First-principles data

1. CoNbO4(110) surface (space group C2/m, no. 12), 3.6-Å-thick slab: PBEsol mean distance to the closest neighbouring atom 1.836 angstrom, film thickness measured between the outermost atomic centers 3.048 angstrom, smallest interatomic separation 1.801 angstrom
2. CMoW(010) surface (space group Pna21, no. 33), 9.1-Å-thick slab: MACE-MPA-0 (machine-learned potential) surface energy γ 3.23 J/m²
3. Au4CaO8Sr (space group I-4, no. 82), neutral oxygen vacancy (VO) (site 1 of 2), 28-atom cell, μi = μi(pure element): TPSS (remark: doubtful: it includes the strain energy of another functional's geometry) E_form 1.96 eV
4. FeB (space group Cmcm), (001) surface, 5.9 Å film: PBE surface energy γ 3.04 J/m²
5. NbO8TaVW (space group Imm2, no. 44): r2SCAN DOS within ~0.4 eV of EF 0.311 states/eV per atom
6. ordered Zr0.6Ti0.4N(100) surface (space group C2/m, no. 12), 10.6-Å-thick slab: PBE workfunction 2.81 eV
7. monoclinic HfO2 (space group P21/c), (010) surface, 5.2 Å film: PBEsol mean distance to the closest neighbouring atom 1.969 angstrom, film thickness measured between the outermost atomic centers 4.127 angstrom, smallest interatomic separation 1.920 angstrom
8. B4Co2FeNi (space group Amm2, no. 38), neutral nitrogen in an interstitial position (N(i)), simulation box of 24 atoms: PBEsol DOS within ~0.4 eV of EF 0.481 states/eV per atom, spin polarization near EF -5.02 %, cell spin magnetic moment 1.305 μB, maximum site-projected spin moment 0.929 μB
9. wurtzite magnesium selenide(11-20) surface, 4.2-Å-thick slab: r2SCAN (remark: doubtful: it includes the strain energy of another functional's geometry) surface energy γ 0.46 J/m²
10. ordered Si0.5Sn0.5 (space group R3m, no. 160): PBEsol a 4.213 angstrom, length of lattice vector c 41.85 angstrom
11. B2 RuTi, neutral ruthenium vacancy (VRu), in the ruthenium-rich limit, using a cell of 32 atoms: PBEsol E_form 2.83 eV
12. alpha-zirconium(0001) surface (space group P63/mmc, no. 194), 5.2-Å-thick slab: PBE mean distance to the closest neighbouring atom 2.956 angstrom, film thickness measured between the outermost atomic centers 2.295 angstrom, smallest interatomic separation 2.956 angstrom
13. Cs2I6Pd (space group I4/mmm, no. 139): HSE06@PBE theoretical band-gap energy 1.26 eV
14. ordered Ga0.125Al0.875(11-20) surface (space group R-3m, no. 166), 5.5-Å-thick slab: LDA Fermi-level density of states 0.392 states/eV per atom
15. ordered Mg0.5Zn0.5O (space group P3m1, no. 156), neutral magnesium vacancy (VMg), 36-atom simulation cell, +2% equibiaxial strain parallel to (0001): PBEsol cell spin magnetic moment 1.954 μB, maximum site-projected spin moment 0.241 μB
16. elemental silver, thin film exposing the (111) face, approximately 12 Å thick, with Al on the outermost Ag sites: PBEsol workfunction 4.32 eV
17. orthorhombic germanium monosulfide (space group Pnma, no. 62), ultrathin sheet, 2 ML: TPSS IP 4.94 eV [lab value: GeS (orthorhombic (GeS-type, Pnma)): ionisation energy 5.7 eV (photoemission)]
18. scandia(11-20) surface (space group R3m, no. 160), 10.2-Å-thick slab: SevenNet-l3i5+D3(BJ) (machine-learned potential) surface energy γ 1.02 J/m²
19. ordered Si0.5Ge0.5C (space group P-4m2, no. 115): WC (remark: doubtful: it includes the strain energy of another functional's geometry) energy of mixing ΔE_mix (reference states: SiC and GeC, both in space group F-43m) 8.766 meV per atom
20. InTe (space group R3m): PBE0@PBE theoretical band-gap energy 1.17 eV [lab value: InTe (I4/mcm): band gap 0.22 eV (polycrystal, optical absorption)]
21. HfO8TiV2 (space group P1, no. 1): SCAN (remark: doubtful: it includes the strain energy of another functional's geometry) energy of mixing ΔE_mix (reference states: HfVO4 and TiVO4, both in space group Pc) 11.69 meV per atom
22. ordered Sn0.5Si0.5O2, thin film exposing the (010) face, ~9 Å slab cut parallel to the {100} planes of the tetragonal parent structure: PW91 EA 5.83 eV
23. cubic SrSnO3 (space group Pm-3m): PBE cell volume per atom 13.9 Å³/atom [lab value: SrSnO3 (Pnma): volume 13.07 Å³/atom (diffraction)]
24. rhombohedral sodium niobium oxide(11-20) surface (space group R3c, no. 161), 10.8-Å-thick slab: LDA EA 4.29 eV
25. WTiC2, (11-20) film, about 8 Å thick ({110} on the underlying cubic axes): RPBE workfunction 3.97 eV
26. FePt2Ni (space group C2/m): r2SCAN theoretical band-gap energy 0.00 eV
27. antimony(III) telluride (space group R-3m, no. 166), ultrathin sheet, 1-layer-thick film: LDA theoretical band-gap energy 0.71 eV [lab value: bulk Sb2Te3 (tetradymite, R-3m): band gap 0.3 eV (298 K)]
28. B1 strontium selenide, neutral selenium self-interstitial (Se(i)), simulation box of 32 atoms: r2SCAN largest displacement magnitude among host-lattice atoms 0.531 angstrom
29. CSi7 (space group P-43m, no. 215), substitutional boron on the silicon site (BSi) (next to 1 C), 1/28 substitution: PBE (remark: doubtful) DOS within ~0.4 eV of EF 0.152 states/eV per atom
30. AgAl2Cu(110) surface (space group P4mm, no. 99), 6.0-Å-thick slab: PBEsol workfunction 4.43 eV
31. GePdPtSi (space group P21/m, no. 11), substitutional gallium on the germanium site (GaGe), 1/8 substitution: PET-OMAD-S (machine-learned potential) energy of substitution -0.43 eV
32. Bi2GeSe4 (space group R3m, no. 160), ultrathin sheet, 1-layer-thick film: r2SCAN+rVV10 ΔHf -0.29 eV per atom